DFT results

- BaAg$_2$Ga (R$\bar{3}$m): DFT-PBEsol density of electronic states g(E) within roughly 0.2 eV on either side of the Fermi level 0.555 states/eV per atom, average band velocity magnitude at E$_F$ 5.630 10⁵ m/s
- HfZrO$_4$ (HZO) (P$\bar{4}$m2), N incorporated on the O sublattice (next to 2 Hf), doped with 6.25% nitrogen and biaxially strained by -1% in the (001) plane: DFT-PBEsol calculated largest energy gap near the Fermi level 3.270 eV, calculated energy of the lowest unoccupied state relative to the highest occupied state 0.097 eV
- LiAg (P6$_3$/mmc): PW91 ΔH$_f$ -0.18 eV atom⁻¹
- AgBiO2 (C2/m), (010) surface, 8.8 Å film: PET-OMat-S (machine-learned potential) specific surface energy 0.31 J/m2
- TaMo$_2$ (110) (Fmmm), film thickness 5.3 Å: AM05 E$_{vac}$ − E$_F$ 3.55 eV
- MgCd2ZnO4 (P3m1), Li substituting for Mg, 1 in 4: PET-OMat-S (machine-learned potential) substitution energy E$_{sub}$ 2.85 eV
- Ga$_3$PAs$_2$ (Imm2): DFT-r2SCAN calculated band-gap energy 1.47 eV
- orthorhombic nickel germanide: DFT (LDA) cell parameter a 5.237 Å, lattice parameter b 3.426 Å, length of lattice vector c 5.679 Å, density 8.560 g cm⁻³, mean nearest-neighbour distance 2.298 Å, separation of the closest pair of atoms 2.298 Å; vs measured: a = 5.4, b = 3.45, c = 5.85 Å (powder, X-ray diffraction, on the paper's own axes)
- Cd$_2$SSe (10$\bar{1}$0) (P6$_3$mc), film thickness 11.0 Å: DFT-PBEsol specific surface energy 0.42 J/m2
- W2MoSi6 (C2/m), Ni substituting for Si (next to 2 Mo, 5 Si and 3 W), 1 in 30: r2SCAN+rVV10 density of electronic states g(E) within roughly 0.4 eV on either side of the Fermi level 0.258 states/eV per atom
- CdI2-type tin diselenide, 2D slab, 5 ML: PBE+D3 ionization potential 5.80 eV
- Si$_3$Ge$_2$Sn (11$\bar{2}$0) (P3m1), H-capped slab of thickness 6.0 Å: DFT-PBE ionization potential 4.71 eV
- CdB2HfO6 (R-3): mBJ calculated largest energy gap near the Fermi level 6.258 eV, calculated energy of the lowest unoccupied state relative to the highest occupied state 6.258 eV
- PbCrO$_4$ (lead chromate) (Cmmm): MACE-MPA-0 (machine-learned potential) lowest zone-center optical phonon frequency (negative if imaginary) 70.13 cm^-1
- LiCuHf2Se5 (Cmcm): DFT (LDA) (remark: doubtful: it includes the strain energy of another functional's geometry) ΔH$_f$ -1.14 eV atom⁻¹
- GeSiN2O (Cc), (010) surface, 5.6 Å film: PBE0@PBE calculated minimum direct band gap 4.252 eV
- TaGa$_2$Al, (100) thin film, ~8 Å thick: optB86b-vdW E$_{vac}$ − E$_F$ 4.61 eV
- Nb$_2$SeS$_3$Br$_4$ (Cm): rev-vdW-DF2 electron effective mass m* 1.27 m0
- Cd2HgTe3 (I-4m2), (100) surface, 7.1 Å film: WC calculated band-gap energy 1.10 eV
- In$_3$AlAs$_2$PSb (Amm2): PET-MAD-S 1.6 (machine-learned potential) E$_{mix}$ (ref. In$_3$AlP$_3$Sb and In$_3$AlAs$_3$Sb, both Amm2) 0.830 meV/atom
- HfSe$_2$ (hafnium diselenide) (P2$_1$/c), (001) surface, film thickness 9.9 Å: DFT-PBEsol ionization potential 5.33 eV
- HfZrGeSiO$_8$ (I$\bar{4}$): DFT-PBE (remark: doubtful) direction-averaged hole mass m$_h$ (harmonic mean) 1.508 m0
- InGaN2 (P3m1), (11-20) surface, 10.1 Å film: DFT-PBE calculated band-gap energy 0.77 eV; vs measured: In0.5Ga0.5N (alloy, wurtzite, P63mc): band gap = 1.75 eV (film, 295 K, optical absorption)
- CoNiSi$_4$ (R$\bar{3}$m), neutral Co interstitial, 24-atom simulation cell, with respect to the elemental phases: DFT (LDA) (remark: doubtful: it includes the strain energy of another functional's geometry) formation enthalpy 0.02 eV